Computed values

1. PtNi3Al4 (P4/mmm, tetragonal), +2% (100) biaxial strain: PBE volume 12.9 Å³ per atom
2. InCu3O2 (Cmme, orthorhombic): SevenNet-0 (machine-learned potential) volume 15.5 Å³ per atom
3. TiSi2O6 (C222, orthorhombic): r2SCAN volume 15.6 Å³ per atom
4. Ba2Fe2OS2F2 (I4/mmm, tetragonal), [001] axis strained uniaxially by -3.6%: PET-OMat-S (machine-learned potential) volume 18.6 Å³ per atom [measured: unstrained Ba2Fe2OS2F2 (I4/mmm): volume = 18.03 Å³/atom (diffraction)]